HSE06@PBE predicts that Mg2ZnO3 (P-3m1) (-2% uniaxial strain along [0001]) has a computed band gap of 5.11 eV. optB88-vdW gives TiMoSi2 (Pmm2) (+1.5% biaxial strain in the (001) plane) a density of states within about 0.2 eV of the Fermi level of 0.459 states/eV per atom and a mean Fermi velocity of 5.300 10⁵ m/s. PET-MAD-S 1.6+D3(BJ) (machine-learned potential) predicts that Sb2SSeTe (R3m, No. 160) ((0001) in-plane biaxial strain of -2.25%) (remark: without LO-TO splitting) has a highest zone-center phonon of 216 cm-1. DFT (LDA) predicts that trigonal VSnSe<sub>4</sub> (P-3m1) (ε<sub>biax</sub> = +0.75% in the (0001) plane) has a magnetic moment of 0.19 μB/atom. DFT-PBE gives orthorhombic CdSeO<sub>3</sub> (Pnma) (keeping the CdSnO<sub>3</sub> lattice) a computed band gap of 0.00 eV. optB88-vdW gives trigonal Sn<sub>2</sub>Re<sub>2</sub>S<sub>7</sub>Se (P3m1) a density of states within about 0.4 eV of the Fermi level of 0.352 states/eV per atom. DFT-PBEsol predicts that rhombohedral Al<sub>2</sub>AsSb (R3m) has an electron effective mass of 0.08 m_e. DFT-PBEsol predicts that W2Mo (Cmme) (+1.2% biaxial strain in the (001) plane) has a density of states within about 0.2 eV of the Fermi level of 0.505 states/eV per atom. SevenNet-0 (machine-learned potential) predicts that hafnium niobium oxide (HfNbO4) (P21/c, no. 14) has a volume of 12.6 Å³/atom. In experiments on unstrained SiC (cubic, F-43m), the smallest direct gap is 6.0 eV (300 K). DFT-PBEsol predicts that 4H-SiC (P63mc) (+1.2% biaxial strain in the (0001) plane) has a computed smallest direct gap of 3.257 eV. SevenNet-l3i5 (machine-learned potential) gives tetragonal HfSiC<sub>2</sub> (P-4m2) (remark: doubtful: it relaxed to a cell whose proportions differ from the given one's by over 8%) a shear modulus (Hill average) of 38.94 GPa, a Young's modulus (Hill average) of 107.3 GPa, an elastic constant C11 of 303.1 GPa, an elastic constant C12 of 106.8 GPa, an elastic constant C13 of 127.6 GPa and an elastic constant C33 of 130.7 GPa. Experiment gives Nb (Im-3m) a plasma energy of 7.21 eV (from infrared Drude fit, optical) and a product of resistivity and mean free path of 3.72 10⁻¹⁶ Ω m² (the material constant of Mayadas et al.). SCAN gives Nb (Im-3m) a density of states within about 0.2 eV of the Fermi level of 1.487 states/eV per atom, a mean Fermi velocity of 5.730 10⁵ m/s, a Drude plasma energy (mean over directions) of 9.233 eV and a resistivity times mean free path, ρλ (mean over directions) of 3.968 10⁻¹⁶ Ω m². DFT (LDA) gives tetragonal LiBeAs (P4/nmm) (ε_[100] = -1%, uniaxial) a hole mass (harmonic mean over directions) of 0.284 m_e, an energy relative to the unstrained cell of 0.796 meV/atom and a uniaxial stress, positive in tension of -1.677 GPa. DFT-r2SCAN predicts that monoclinic NaBiTi<sub>2</sub>O<sub>6</sub> (C2/m) has a shortest distance from Bi to another atom of 2.307 Å. In experiments on K3VO4 (I-42m) at ambient pressure, a = 5.93, c = 8.11 Å (diffraction). DFT-PBE predicts that tetragonal K<sub>3</sub>VO<sub>4</sub> (I-42m) (pressure: 4 GPa) has a lattice constant a of 5.501 Å, a lattice constant c of 10.04 Å, a density of 2.538 g/cm³ and a mean distance to the nearest neighbour of 2.043 Å. WC predicts that tetragonal CuScSe<sub>2</sub> (I4<sub>1</sub>/amd) (remark: doubtful: it includes the strain energy of another functional's geometry) has a formation energy of -1.01 eV/atom.